Calculated properties

TiCoGe in P-62m; DFT-PBEsol; cell parameter a: 6.086 Å; c: 3.720 Å; density ρ: 7.491 g/cm³; mean NN distance: 2.438 Å [experimental value: a = 6.222, c = 3.728 Å (Fe2P type)]
W4S7Se in #6, -0.8% biaxial strain in the (001) plane; DFT (LDA); calculated minimum direct band gap: 1.345 eV
Rb2Ge2Br3I3 in #8; PBE+D3(BJ) (remark: doubtful: it includes the strain energy of another functional's geometry); heat of formation: -1.2 eV per atom
fluorite-type CoSi2 in Fm-3m, -0.5% uniaxial strain along [111]; GFN1-xTB (tight binding) (remark: without LO-TO splitting); ω_max(Γ): 339 cm-1
pyrargyrite Ag3SbS3 in #161, +2.4% biaxial strain in the (0001) plane, other dimensions held; DFT (LDA); mean NN distance: 2.412 Å; d_min(Ag–first shell): 2.396 Å; distance from silver to the furthest atom in its first coordination sphere: 2.637 Å
HgCdSSe in #156; PW91 (remark: without LO-TO splitting); ω_max(Γ): 243 cm-1
Ti2HfBa3O9 in #99; SevenNet-l3i5+D3(BJ) (machine-learned potential) (remark: doubtful; without LO-TO splitting); ω_max(Γ): 685 cm-1
Ga3InO6 in #146, +1.5% biaxial strain in the (0001) plane; DFT-PBEsol; calculated minimum direct band gap: 2.355 eV [experimental value: In0.5Ga1.5O3 (alloy, monoclinic beta-Ga2O3 type (dominant), C2/m): band gap = 4.55 eV (film)]
Sn2PbCaO6 in #123; DFT-PBE; heat of formation: -1.7 eV per atom
GeSc2SeTe3 in #44, -0.75% biaxial strain in the (100) plane; PET-OMat-S (machine-learned potential); E(ε) − E(0): 0.834 meV per atom; average in-plane stress (tensile positive): -0.665 GPa
MnCuCs2F6 in #160; PBE+U; maximum site-projected spin moment: 4.660 μB
Nb2TiTaO8 in Pmmm; LAK; electronic density of states near the Fermi level (within about 0.4 eV): 0.460 states/eV per atom
L12 Pt3Mn in Pm-3m, spins ferromagnetic; DFT-PBEsol; cell volume per atom: 15 Å3/atom [experimental value: Pt3Mn (Pm-3m): volume = 14.83 Å³/atom (diffraction)]
Al2PAs in R3m, at 1 GPa; DFT-PBE (remark: without LO-TO splitting); ω_max(Γ): 415 cm-1
orthorhombic SiS2 in #72; RPBE; m_h* (harmonic average over directions): 1.564 m_0
Mo2S3Se, 2D form; AM05; calculated bandgap: 1.7 eV